Calculations on ordered Sc0.5In0.5N (space group #166) with PET-OMAD-S (machine-learned potential) yield a shear modulus (Hill average) of 102.8 GPa, a Young's modulus (Hill average) of 258.6 GPa, an elastic constant C11 of 353.4 GPa, an elastic constant C12 of 110.0 GPa, an elastic constant C13 of 87.64 GPa and an elastic constant C33 of 328.9 GPa.
Calculations on Sr2HfPbO6 (space group Fm-3m) with MACE-MPA-0 (machine-learned potential) yield a longitudinal speed of sound in a polycrystal of 5.754 km/s, a transverse speed of sound in a polycrystal of 3.187 km/s and an elastic Debye temperature of 429.9 K.
Calculations on Ti2WC2Si (space group #186) with PET-MAD-S 1.6 (machine-learned potential) yield an elastic constant C44 of 171.5 GPa.
With PBE+D3(BJ)+SOC, we obtain for CuSe (space group #129) a density of states within about 0.2 eV of the Fermi level of 0.681 states/eV per atom and a mean Fermi velocity of 4.628 10⁵ m/s.
Calculations on ordered Ge0.5Si0.5O2 (space group #65) (+3% uniaxial strain along [010]) with PBE (remark: without LO-TO splitting) yield a highest zone-center phonon of 817 cm⁻¹.
Calculations on Na2Be3S4 (space group #187) (+2.4% biaxial strain in the (0001) plane) with PBE (remark: doubtful) yield a hole mass (harmonic mean over directions) of 0.802 m_e.
With PET-MAD-S 1.6+D3(BJ) (machine-learned potential), we obtain for Ba3ZrTi2O9 (space group #38) (+3% biaxial strain in the (100) plane, other dimensions held) an energy relative to the unstrained cell of 18.28 meV/atom and a mean in-plane stress, positive in tension of 6.489 GPa.
Calculations on ordered Cd0.5Zn0.5Se (space group #115) with PBE0@PBE yield a calculated smallest direct gap of 2.459 eV. Measurements on Cd0.5Zn0.5Se (alloy, F-43m) find a band gap of 2.1 eV (experimental value quoted from Adachi's 2009 compilation).
Calculations on PbZrO3 (space group #38) (+1.6% biaxial strain in the (001) plane) with LAK yield a volume of 15.4 Å³ per atom. Measurements on unstrained PbZrO3 (Amm2) find a volume of 14.36 Å³/atom (diffraction).
Calculations on CrZrCN (space group #8) with MACE-MPA-0 (machine-learned potential) yield an elastic Debye temperature of 597.2 K.
Calculations on Al3GaP2As2 (space group Fmm2) with PBEsol (remark: without LO-TO splitting) yield a highest zone-center phonon of 416 cm⁻¹.
With revPBE, we obtain for SiC (space group #194) (remark: doubtful: it includes the strain energy of another functional's geometry) a formation energy of 0.53 eV per atom. Experiment gives SiC (phase not stated) a formation enthalpy of -15 kcal/mol (298 K).
Calculations on VNbC2 (space group #187) with MACE-MPA-0 (machine-learned potential) yield a bulk modulus of 207 GPa.
With optB88-vdW, we obtain for PbSi3C3Sn (space group P3m1) (remark: doubtful: the k-mesh, or the interpolation on it, may be too coarse) a density of states within about 0.2 eV of the Fermi level of 0.204 states/eV per atom.
Calculations on wurtzite GaP (space group #186) (+5.4% shear strain between [0001] and [11-20]) with PBEsol yield an energy relative to the unstrained cell of 7.770 meV/atom and a shear stress of 2.288 GPa.
With rVV10, we obtain for ordered Sn1.5Si0.5C (space group #156) (-1.2% biaxial strain in the (0001) plane) a calculated band gap of 0.00 eV.